Computed values

trigonal CaZn2Sb2 [P-3m1, trigonal], Si_Sb, 1/12 substitution
functional: MACE-MPA-0 (machine-learned potential)
substitutional energy: 0.86 eV

(001)-oriented orthorhombic ZrPtSi surface [Pnma, orthorhombic], thickness t = 7.6 Å
functional: PW91
calculated energy gap: 0.00 eV

orthorhombic MgGeN2 [Pna21], Cu substituting for Mg, 1 in 8
functional: SevenNet-0 (machine-learned potential)
substitutional energy: 3.25 eV

(0001)-oriented hcp Gd surface [P63/mmc, hexagonal], thickness t = 5.8 Å
functional: r²SCAN
total magnetic moment per atom: 8.38 μB per atom

(11-20)-oriented rhombohedral InAl4P3As2 surface [R3m, rhombohedral], thickness t = 6.0 Å
functional: LAK
valence band maximum below the vacuum level: 5.72 eV

(010)-oriented orthorhombic RhIrO4 surface [Cmmm, orthorhombic], thickness t = 9.5 Å
functional: GGA-PBE
average DOS within approximately ±0.2 eV of the Fermi level: 0.675 states/eV per atom

rhombohedral Ge3Si5 [R3m, rhombohedral]
functional: LAK
calculated largest gap near EF: 0.963 eV
calculated HOMO-LUMO gap: 0.963 eV

monoclinic Zr5C3Si2 [C2/m, monoclinic], As_Si, 1/6 substitution
functional: optB86b-vdW
average DOS within approximately ±0.4 eV of the Fermi level: 0.336 states/eV per atom

(001)-oriented monoclinic MgSiO3 surface [C2/m, monoclinic], thickness t = 16.7 Å
functional: GGA-PBE
mean nearest-neighbour (NN) spacing: 1.705 Å
film thickness (nucleus to nucleus): 15.51 Å
minimum nearest-neighbour distance: 1.594 Å

orthorhombic ZrGe2O6 [C222, orthorhombic]
functional: rigid-ion Morse (force field)
V/N: 20.2 Å^3/atom

monoclinic NbTe2 [C2/m], Ta substituting for Nb (site 1 of 2), 1 in 9
functional: PBE+D3(BJ)
substitutional energy: 0.35 eV

(100)-oriented tetragonal ZrTiO4 surface [I-4m2, tetragonal], thickness t = 3.9 Å
functional: GGA-PBEsol
calculated energy gap: 3.60 eV
expt.: bulk ZrTiO4 (alloy, Pbcn): band gap 3.65 eV (diffuse reflectance at room temperature)

γ-LiFeO2 [I41/amd], (001) surface, 4.2 Å film
functional: GGA-PBE
remark: not the ground state
average DOS within approximately ±0.2 eV of the Fermi level: 0.313 states/eV per atom
near-EF spin polarization: -28.49 %
max. atomic spin moment ms: 3.559 μB

monoclinic Sn2SSe3 [P21/m, monoclinic]
functional: r2SCAN+D3(BJ)
cell parameter a: 6.548 Å
unit cell dimension b: 3.788 Å
c-axis length: 12.34 Å
volumetric mass density: 5.495 g/cm3
mean nearest-neighbour (NN) spacing: 2.648 Å
conventional-cell β: 90.36 degrees

trigonal LaAl2Pb2 [P-3m1, trigonal], neutral Al_Pb, pure-element reservoirs, 30-atom supercell
functional: SevenNet-l3i5 (machine-learned potential)
E_f: -0.47 eV

(100)-oriented orthorhombic AgCu2Sn surface [Pmmn, orthorhombic], thickness t = 8.8 Å
functional: PW91
E_vac − EF: 4.49 eV